[GGA-PBEsol] SrTa2V2O11 [Cm]: calculated electronic band gap = 2.68 eV
[PET-OMat-S (machine-learned potential)] Nb₂Ti₃V₄ [P-3m1, No. 164], +1% biaxial strain in the (0001) plane: strain energy = 1.594 meV atom⁻¹, average in-plane stress (tensile positive) = 1.732 GPa
[HSE] alpha-molybdenum diboride, -3% biaxial strain in the (11-20) plane: mean atomic volume = 8.3 Å3/atom; vs experimental value: unstrained MoB2 (P6/mmm): volume 8.14 Å³/atom (diffraction)
[rev-vdW-DF2] HfPt₂Ni [I4/mmm, No. 139]: E_f = -0.90 eV/atom